Simulation summary

optB86b-vdW run on Cd4ZnS3Se2 (Imm2), (100) surface plane, 4.1 Å film finished: ionisation energy = 6.0 eV
BLYP run on CaCd2As2 (P-3m1), (11-20) surface plane, 8.9 Å film finished: ionisation energy = 4.0 eV
PBEsol+D3(BJ) run on chalcopyrite silver selenogallate, (110) surface plane, 8.6 Å film finished: ionisation energy = 5.7 eV
PBEsol run on MgZnSe2, (11-20) slab, about 8 Å thick ({110} on the underlying cubic axes), with Te for the outermost Se finished: ionisation energy = 5.8 eV
PBEsol run on Ge3Si (R-3m), (10-11) surface, 6.8 Å film, hydrogen-capped finished: ionisation energy = 4.7 eV
LDA run on caesium hexachlorogermanate (Cs2GeCl6), (111) slab, about 11 Å thick, with Cu for the outermost Cs finished: ionisation energy = 6.9 eV
r2SCAN run on wurtzite indium monoantimonide, (11-20) surface plane, 11.4 Å film finished: ionisation energy = 4.9 eV; vs measured: InSb (F-43m): ionisation energy 4.77 eV (photothreshold)
HSE06 run on GeSi3 (R3m), (11-20) surface plane, 7.8 Å film, hydrogen-capped finished: ionisation energy = 5.1 eV
r2SCAN run on MgHgSe2 (R3m), (11-20) surface plane, 10.7 Å film finished: ionisation energy = 5.9 eV
PBEsol+D3(BJ) run on BiSb3Se3Te3, neutral selenium monovacancy (V_Se) (next to 2 Bi and 4 Sb) in a sheet, 20-atom cell (remark: doubtful) finished: ionisation energy = 4.4 eV
PBE run on Ge5Si (Imm2), (100) surface, 8.0 Å film, hydrogen-capped finished: ionisation energy = 4.5 eV
PBE run on cadmium(II) telluride (CdTe), (110) surface plane, 6.9 Å film finished: ionisation energy = 5.2 eV; vs measured: ionisation energy 5.78 eV ((110) face)
SCAN run on Fe2SbAsS2 (P-1), (001) surface plane, 10.8 Å film (remark: doubtful) finished: ionisation energy = 4.9 eV
PBE0@PBE run on rock-salt RbBr (Fm-3m), (110) surface, 7.4 Å film finished: ionisation energy = 6.6 eV
PBE run on Cs2LiCl3 (Cmcm), (110) surface plane, 4.2 Å film finished: ionisation energy = 5.9 eV
HSE06@PBE run on Te8S (C2), (100) surface plane, 7.4 Å film finished: ionisation energy = 5.1 eV
HSE06@PBE run on beryllium dichloride (BeCl2) (P-3m1), freestanding sheet, 4 layers finished: ionisation energy = 8.5 eV
LDA run on hexagonal-diamond Ge (P63/mmc), (11-20) surface, 10.0 Å film, hydrogen-capped finished: ionisation energy = 4.6 eV
PBEsol run on HfO2 (Pca21), (100) surface, 7.8 Å film finished: ionisation energy = 7.2 eV
BLYP+D3(BJ) run on wurtzite cadmium(II) selenide, (11-20) surface plane, 6.5 Å film finished: ionisation energy = 5.6 eV; vs measured: CdSe (P63mc): ionisation energy 6.65 eV
HSE06 run on Ga3AlN3P (Cm), (010) surface plane, 8.3 Å film finished: ionisation energy = 5.7 eV
PBEsol run on CaCd2P2 (P-3m1), (11-20) surface, 8.5 Å film finished: ionisation energy = 4.3 eV
TPSS run on boron nitride (BN), freestanding sheet finished: ionisation energy = 5.8 eV
r2SCAN run on gallium(III) antimonide (GaSb), (110) surface plane, 4.4 Å film finished: ionisation energy = 5.0 eV; vs measured: ionisation energy 4.76 eV (single crystal, (110) face, photoelectric threshold)
HSE06@PBE run on rh-diindium trioxide, (0001) surface plane, 9.8 Å film finished: ionisation energy = 7.6 eV; vs measured: In2O3 (Ia-3): ionisation energy 8.15 eV
PBE run on HfSn2S5Se, sheet finished: ionisation energy = 6.2 eV
PW91 run on Sn2S3Se (Imm2), (110) surface plane, 10.5 Å film finished: ionisation energy = 5.7 eV
PBE run on indium mononitride (InN), (11-20) surface plane, 7.2 Å film finished: ionisation energy = 5.3 eV
r2SCAN run on copper indium selenide (CuInSe2) (R3m), (11-20) surface plane, 6.1 Å film finished: ionisation energy = 4.9 eV; vs measured: CuInSe2 (I-42d): ionisation energy 5.65 eV (single crystal, (011) face, photoelectron spectroscopy)
LDA run on MoSeTe (P3m1), freestanding sheet, 2 layers (remark: doubtful) finished: ionisation energy = 5.8 eV
PBEsol run on InAlSe3 (R3c), (11-20) surface plane, 6.6 Å film finished: ionisation energy = 5.7 eV
PBEsol run on Y2O3 (R-3c), (0001) surface, 14.9 Å film finished: ionisation energy = 3.5 eV